First-principles data

[PET-OMat-S (machine-learned potential)] orthorhombic CuPtNi2Al2 (Amm2, No. 38), uniaxially strained by -0.8% along [001]: volume per atom = 13 Å3/atom
[r²SCAN] hexagonal Re2GaC (P6_3/mmc, No. 194), at 5 GPa: volume per atom = 12 Å3/atom
[MACE-MPA-0 (machine-learned potential)] Sr2Cu2CdO2Se2 (I4/mmm): volume per atom = 19 Å3/atom
[PET-OMat-S+D3(BJ) (machine-learned potential)] cubic KSrHgSb (P-43m, No. 215): volume per atom = 33 Å3/atom
[GFN1-xTB (tight binding)] monoclinic Ge3Si2C (Cm, No. 8), under biaxial strain of +1% in the (001) plane: volume per atom = 19 Å3/atom
[HSE] cubic Mg2Y6N (Fm-3m, No. 225): volume per atom = 27 Å3/atom
[SevenNet-l3i5 (machine-learned potential)] cubic Cs2LiScCl6 (Fm-3m, No. 225): volume per atom = 28 Å3/atom; vs experiment: Cs2LiScCl6 (R-3m): volume 27.66 Å³/atom (diffraction)
[r²SCAN] W3Ti2Si2C7 (R3m): volume per atom = 12 Å3/atom
[PET-OMat-S (machine-learned potential)] Hf4MnFe3 (P4/mmm), at 8 GPa: volume per atom = 15 Å3/atom
[r²SCAN] Nb4WCr3N4 (Amm2), +0.5% uniaxial strain along [100]: volume per atom = 11 Å3/atom
[GGA-PBEsol] Pt5PdGe3 (Amm2): volume per atom = 15 Å3/atom
[r²SCAN] trigonal LaSnSbO6 (P312, No. 149): volume per atom = 14 Å3/atom
[r²SCAN] orthorhombic aluminum selenide (Imm2, No. 44): volume per atom = 25 Å3/atom; vs experiment: Al2Se3 (Cc): volume 24.63 Å³/atom (diffraction)
[HSE] stannite-type CuMn2InSe4 (I-42m, No. 121), uniaxially strained by +1% along [110]: volume per atom = 25 Å3/atom
[PET-OMat-S (machine-learned potential)] hexagonal Ti4NiGaN2 (P-6m2, No. 187), uniaxially strained by -1% along [1-100]: volume per atom = 12 Å3/atom
[GGA-PBEsol] rhombohedral V2Mn3CoSn2 (R3m, No. 160): volume per atom = 13 Å3/atom
[GGA-PBEsol] tetragonal HfCuIr2Co2Al2 (P-4m2, No. 115), under biaxial strain of -3% in the (001) plane: volume per atom = 13 Å3/atom
[r2SCAN0] half-Heusler TiNiPb: volume per atom = 17 Å3/atom
[GGA-PBEsol] tetragonal Y3RhZn2 (P4/mmm, No. 123): volume per atom = 21 Å3/atom
[GGA-PBEsol] hexagonal GdCu2Al3 (P6/mmm, No. 191): volume per atom = 16 Å3/atom
[DFT-LDA] tetragonal C4H8I4Sn (P-42_1c, No. 114): volume per atom = 17 Å3/atom; vs experiment: volume 19.25 Å³/atom (298 K, diffraction)
[GGA-PBEsol] rhombohedral Cd3Sn4S3Se4 (R3m, No. 160): volume per atom = 23 Å3/atom
[MACE-MPA-0 (machine-learned potential)] rhombohedral ScHf2Cr9 (R-3m, No. 166): volume per atom = 14 Å3/atom
[PET-OMat-S (machine-learned potential)] Mg4Sn3GeAs8 (P1): volume per atom = 28 Å3/atom